Simulation summary

Experimentally, unstrained SiC (8-layer polytype, P63mc) has a band gap of 2.8 eV (optical). We ran HSE06@PBE on 8H-SiC (under biaxial strain of +3% in the (0001) plane) and found that its calculated E$_{gap}$ is 2.53 eV.

When Cd$_{2}$MgSe$_{3}$ (space group I$\bar{4}$m2, No. 119) is calculated with DFT (PBE), the E$_{f}$ is -0.84 eV atom⁻¹.

We ran PET-OMat-S (machine-learned potential) on PdNiSi$_{2}$ (space group Pmn2$_{1}$, No. 31) and found that its bulk elastic modulus is 150 GPa.

When YB$_{2}$C$_{2}$ (space group P4/mbm, No. 127) is calculated with DFT (PBE), the volume is 10.2 Å³/atom.

We ran DFT (PBEsol) on Ti$_{2}$SiGe (space group P2/m, No. 10) (under biaxial strain of -1.5% in the (001) plane) and found that its calculated E$_{gap}$ is 0.00 eV.

We ran DFT (PBE) on Zn$_{2}$GaAl$_{3}$O$_{8}$ (space group Cm, No. 8) (remark: doubtful) and found that its reciprocal of the direction-averaged inverse hole effective mass is 1.502 m0.

We ran DFT (PBEsol) on α-Ti (under biaxial strain of -1.6% in the (10$\bar{1}$0) plane) and found that its density of states within about 0.2 eV of the Fermi energy is 1.053 states/eV per atom and its mean Fermi speed is 2.642 10⁵ m/s.

When SnSi$_{3}$C$_{4}$ (space group P$\bar{4}$3m, No. 215) (under biaxial strain of +0.5% in the (111) plane) is calculated with DFT (PBEsol), the unit-cell edge length a is 4.536 angstrom, the D$_{calc}$ is 4.467 g/cm³, the average distance from each atom to its closest neighbor is 1.940 angstrom, the min. Si–1NN distance is 1.916 angstrom, the distance from silicon to the furthest atom in its first coordination sphere is 1.923 angstrom and the (111) out-of-plane strain is -0.152 %.

We ran DFT (PBEsol) on Cu2InAlO4 (space group P-3m1) (remark: doubtful) and found that its reciprocal of the direction-averaged inverse hole effective mass is 3.193 m0.

When MgCdZn$_{2}$O$_{4}$ (space group Amm2, No. 38) (under biaxial strain of -2.4% in the (001) plane) is calculated with PBEsol+D3, the reciprocal of the direction-averaged inverse hole effective mass is 0.507 m0, the strain energy E$_{s}$ is 8.902 meV atom⁻¹ and the average in-plane normal stress (+ tensile, − compressive) is -4.541 GPa.

Experimentally, unstrained La (hexagonal, P63/mmc) has a density of 6.19 g/cm³ (298 K). When hcp La (under biaxial strain of -0.8% in the (0001) plane) is calculated with DFT (r2SCAN), the unit-cell edge length a is 3.792 angstrom, the c is 6.032 angstrom, the D$_{calc}$ is 6.140 g/cm³, the average distance from each atom to its closest neighbor is 3.727 angstrom, the min. La–1NN distance is 3.727 angstrom and the distance from lanthanum to the furthest atom in its first coordination sphere is 3.792 angstrom.

Experiment gives Fe3Pd (Pm-3m) at ambient pressure a = 3.818 Å (diffraction). When L12 Fe3Pd (space group Pm-3m) (at 3 GPa) is calculated with DFT (PBE), the unit-cell edge length a is 3.708 angstrom, the D$_{calc}$ is 8.924 g/cm³, the average distance from each atom to its closest neighbor is 2.622 angstrom and the mean bond length between the Pd site and its 12 nearest neighbours is 2.622 angstrom.

We ran HSE06@PBE on GeSiO$_{4}$ (space group P2$_{1}$, No. 4) and found that its calculated E$_{gap}$ is 6.37 eV.

When Sn$_{3}$SiO$_{8}$ (space group R$\bar{3}$, No. 148) (under biaxial strain of +1.5% in the (10$\bar{1}$0) plane) is calculated with DFT (PBE), the volume is 10.6 Å³/atom.

We ran MACE-MPA-0 (machine-learned potential) on Ir$_{5}$CoSi$_{2}$Ge (space group Pm, No. 6) and found that its volume is 13.7 Å³/atom.

When H4MnO2Br2 (space group C2/m) (+2% uniaxial strain along [010]) is calculated with DFT (PBEsol) (remark: not the ground state; doubtful), the reciprocal of the direction-averaged inverse hole effective mass is 1.744 m0.

We ran PET-OMat-S (machine-learned potential) on HfZrO4 (space group Pc) (+1% biaxial strain in the (001) plane, other dimensions held) and found that its strain energy E$_{s}$ is 3.610 meV atom⁻¹ and its average in-plane normal stress (+ tensile, − compressive) is 4.966 GPa.

When GaAl$_{2}$P$_{3}$ (space group Cmc2$_{1}$, No. 36) (Cmc21 ordering, 44% unlike pairs) is calculated with MACE-MPA-0 (machine-learned potential), the E$_{f}$ is -0.56 eV atom⁻¹.

When B$_{5}$P$_{3}$As$_{2}$ (space group R3m, No. 160) is calculated with DFT (PBEsol), the E$_{f}$ is -0.25 eV atom⁻¹.

We ran DFT (PBEsol) on InAlMgO$_{4}$ (space group R3m, No. 160) and found that its elastic Debye temperature θ$_{D}$ is 553.5 K.

As measured, unstrained LiH (rock salt, Fm-3m) has a density of 0.77 g/cm³ (X-ray density). We ran DFT (PBEsol) on LiH (space group Fm$\bar{3}$m, No. 225) (under biaxial strain of -1% in the (001) plane) and found that its D$_{calc}$ is 0.852 g/cm³, its average distance from each atom to its closest neighbor is 1.970 angstrom, its min. Li–1NN distance is 1.970 angstrom, its distance from lithium to the furthest atom in its first coordination sphere is 1.995 angstrom and its (001) out-of-plane strain is 0.229 %.

We ran DFT (PBEsol) on PtPdGe (space group I$\bar{4}$m2, No. 119) (keeping the PtNiGe lattice) and found that its product of resistivity and electron mean free path in the ab plane is 16.51 10⁻¹⁶ Ω m² and its ρ$_{0λ}$ along c is 6.086 10⁻¹⁶ Ω m².

We ran DFT (PBEsol) on Ba$_{2}$TiSnO$_{6}$ (space group P4/mmm, No. 123) and found that its volume is 13.3 Å³/atom.

When NbSeTe (space group P6$_{3}$mc, No. 186) (keeping the MoSeTe lattice) is calculated with TPSS, the density of states within about 0.2 eV of the Fermi energy is 1.202 states/eV per atom.

When a sheet of HfSn$_{2}$Se$_{6}$ is calculated with revPBE, the IP is 5.63 eV.

We ran PET-MAD-S 1.6 (machine-learned potential) on TiWCN (space group Pmm2) and found that its lowest zone-centre optic mode frequency (negative when imaginary) is 235.0 cm-1.

We ran MACE-MPA-0 (machine-learned potential) on RuMo (space group R$\bar{3}$m, No. 166) and found that its E$_{f}$ is 0.14 eV atom⁻¹.

We ran DFT (PBEsol) on NaTiV$_{2}$O$_{6}$ (space group Cm, No. 8) and found that its D$_{calc}$ is 3.744 g/cm³, its average distance from each atom to its closest neighbor is 1.960 angstrom, its unit-cell edge length a is 13.62 angstrom, its lattice parameter b is 2.947 angstrom, its c is 6.394 angstrom and its conventional unit-cell parameter β is 111.8 degrees.

As measured, LaFeO3 (Pnma) has a formation enthalpy of -1374 kJ/mol (298 K). When LaFeO$_{3}$ (space group P$\bar{3}$m1, No. 164) is calculated with AM05 (remark: doubtful: it includes the strain energy of another functional's geometry), the E$_{f}$ is -2.12 eV atom⁻¹.

When Ga$_{2}$Al$_{3}$Sb$_{5}$ (space group Imm2, No. 44) (under biaxial strain of -0.75% in the (100) plane) is calculated with DFT (r2SCAN), the distance from gallium to the furthest atom in its first coordination sphere is 2.660 angstrom and the (100) out-of-plane strain is 0.443 %.

We ran DFT (r2SCAN) on ScBa2TaO6 (space group Amm2) (remark: doubtful) and found that its effective mass of electrons is 0.67 m0.

We ran r2SCAN+rVV10 on GaAlSb2 (space group P-4m2) and found that its elastic Debye temperature θ$_{D}$ is 281.5 K.